Calculated properties

With WC, we obtain for HfPt2Se6 (P-3m1) (at 8 GPa) a DOS near E_F (about ±0.2 eV) of 0.155 states/eV per atom.
Calculations on NbTiGe (I4/mmm) with SevenNet-l3i5 (machine-learned potential) yield an elastic modulus C44 of 68.61 GPa, a Poisson's ratio (Voigt–Reuss–Hill average) of 0.354, a longitudinal wave velocity of the polycrystalline aggregate of 5.870 km/s, a transverse acoustic velocity v_T in polycrystalline form of 2.789 km/s and a Debye temperature Θ_D from the average sound velocity of 367.5 K.
With r2SCAN, we obtain for rhombohedral BiAlO3 (R3c, no. 161) (+2.25% shear, axes [1-100] and [11-20]) an average distance from each atom to its closest neighbor of 1.953 Å, a distance from oxygen to the closest atom in its first coordination shell of 1.865 Å and a maximum distance from O to its first-shell neighbors of 2.001 Å.
Calculations on Ga2AlSb3 (Cmc21) with r2SCAN yield a V/N of 29.0 Å3/atom.
With HSE06, we obtain for chalcopyrite CdGeP2 (under uniaxial strain of -1.5% in the [001] direction) (remark: without LO-TO splitting) an ω_max(Γ) of 397 cm-1.
Calculations on LuAu2AgGa2 (P-3m1, no. 164) with MACE-MPA-0 (machine-learned potential) yield an elastic modulus C44 of 17.09 GPa, a Poisson's ratio (Voigt–Reuss–Hill average) of 0.372, a longitudinal wave velocity of the polycrystalline aggregate of 3.143 km/s, a transverse acoustic velocity v_T in polycrystalline form of 1.418 km/s and a Debye temperature Θ_D from the average sound velocity of 179.0 K.
Calculations on ordered CuIn0.5Al0.5O2 (P2/m, no. 10) with LDA yield a hole effective mass (harmonic mean over directions) of 1.109 m₀, a G_VRH of 57.88 GPa, an E_Hill of 155.9 GPa, a Poisson's ratio (Voigt–Reuss–Hill average) of 0.347 and a longitudinal wave velocity of the polycrystalline aggregate of 6.385 km/s.
In the lab, unstrained LiO (P63/mmc) shows an optical gap of 3.0 eV (powder, 295 K, UV/Vis diffuse reflectance). Calculations on hexagonal LiO (P63/mmc) (+0.8% biaxial strain in the (10-10) plane) with vdW-DF yield a calculated bandgap energy of 2.22 eV.
With PET-OMat-S (machine-learned potential), we obtain for LaMoN2 (P4/mmm, no. 123) a minimum optical phonon frequency ω_min at the Γ point (imaginary modes negative) of 153.2 cm-1.
With HSE06, we obtain for La2YCu3O6 (C2/m, no. 12) a formation energy from the elements of -2.51 eV atom⁻¹.
With HSE06, we obtain for ScIr2Pb (Fm-3m) a minimum optical phonon frequency ω_min at the Γ point (imaginary modes negative) of 103.0 cm-1.
With HSE06, we obtain for LaMgAg2In2 (P-3m1, no. 164) a minimum optical phonon frequency ω_min at the Γ point (imaginary modes negative) of 45.25 cm-1.
With r2SCAN, we obtain for ordered In0.25Ga0.25Al0.5Sb0.5As0.5 (Cm, no. 8) a volumetric mass density of 4.821 g/cc, an average distance from each atom to its closest neighbor of 2.544 Å, a cell parameter a of 14.05 Å, a lattice parameter b of 4.250 Å, a c of 7.404 Å and a lattice angle β of the conventional cell of 100.1 deg.
Calculations on BaAu2Sn2 (P21/m) with TPSS (remark: doubtful) yield a DOS near E_F (about ±0.2 eV) of 0.495 states/eV per atom.
With r2SCAN-L, we obtain for RbCdYBr6 (P312, no. 149) a V/N of 37.2 Å3/atom.
Calculations on Ba6NaCd2In3 (Immm) (+1% biaxial strain in the (010) plane) with PET-OMAD-S (machine-learned potential) (remark: without LO-TO splitting) yield an ω_max(Γ) of 118 cm-1.
In experiments on SrCO3 (Pnma), the formation enthalpy is -1235 kJ/mol. With PBEsol, we obtain for calcite-type SrCO3 a formation energy from the elements of -2.34 eV atom⁻¹.
With HSE06, we obtain for KNa4CuO2Se (P4/mmm, no. 123) a V/N of 21.0 Å3/atom.
Calculations on KSrI3 (Cmcm, no. 63) (under an applied pressure of 2 GPa) with sX-LDA yield a calculated min. direct gap of 4.354 eV.
With r2SCAN, we obtain for Ba2MgF6 (I4/mmm) (remark: doubtful) a hole effective mass (harmonic mean over directions) of 2.792 m₀.
With rMS-RPBEl, we obtain for Cd4SSe2Te (P4mm) (remark: doubtful: it includes the strain energy of another functional's geometry) a formation energy from the elements of -0.33 eV atom⁻¹.
Calculations on Ba2AlNbO6 (Fm-3m, no. 225) with SevenNet-l3i5 (machine-learned potential) yield a minimum optical phonon frequency ω_min at the Γ point (imaginary modes negative) of 129.1 cm-1.
With HSE06, we obtain for ordered Hg0.5Zn0.5Se (I-42d, no. 122) a formation energy from the elements of -0.59 eV atom⁻¹.
Calculations on Mo3AsP2 (P-62c, no. 190) with PET-OMat-S (machine-learned potential) yield a G_VRH of 130.5 GPa, an E_Hill of 322.1 GPa, a frequency of the highest optical mode at Γ in the computed cell of 418.1 cm-1, a mixing energy relative to MoP and MoAs in the P-6m2 structure of 16.79 meV per atom, a Poisson's ratio (Voigt–Reuss–Hill average) of 0.234 and a longitudinal wave velocity of the polycrystalline aggregate of 6.949 km/s.
With r2SCAN+D3(BJ)-ATM, we obtain for ordered Mg0.5Zn0.5Al2O4 (R3m, no. 160) a calculated bandgap energy of 4.75 eV.
Calculations on Ti5Ta (P-62m, no. 189) with PET-OMAD-S (machine-learned potential) yield a formation energy from the elements of 0.03 eV atom⁻¹.
Calculations on CaLiSn (I4/mmm, no. 139) (constrained to the CaLiBi lattice) with PET-OMAD-S (machine-learned potential) (remark: without LO-TO splitting) yield an ω_max(Γ) of 336 cm-1.
With TASK, we obtain for CsSc2F7 (Cmmm) a calculated bandgap energy of 7.05 eV.
Calculations on CdZn3SeTe3 (Pmm2) with r2SCAN yield a hole effective mass (harmonic mean over directions) of 0.243 m₀.
With r2SCAN, we obtain for Hf2PbAs3 (P-4m2, no. 115) a DOS near E_F (about ±0.4 eV) of 0.395 states/eV per atom and a frequency of the highest optical mode at Γ in the computed cell of 221.5 cm-1.
With PBEsol, we obtain for Hf8AlPb3 (P422, no. 89) (remark: doubtful) a mixing energy relative to Hf2Pb and Hf2Al in the I4/mcm structure of -29.16 meV per atom.
With r2SCAN, we obtain for In7NP3As3 (R3m, no. 160) a cell parameter a of 4.153 Å, a c of 71.35 Å, a volumetric mass density of 5.309 g/cc and an average distance from each atom to its closest neighbor of 2.498 Å.